First-principles data

PBE+D3 predicts that TlNaSb2S4 (C2/m, monoclinic) has a hole effective mass (harmonic mean over directions) of 0.294 m0. DFT-PBEsol gives wurtzite boron nitride (+2% biaxial strain in the (10-10) plane, other dimensions held) a calculated minimum direct band gap of 7.929 eV. When BN (hexagonal (layered), P63/mmc) is measured, the smallest direct gap is 6.42 eV (film, 300 K, photocurrent excitation spectroscopy).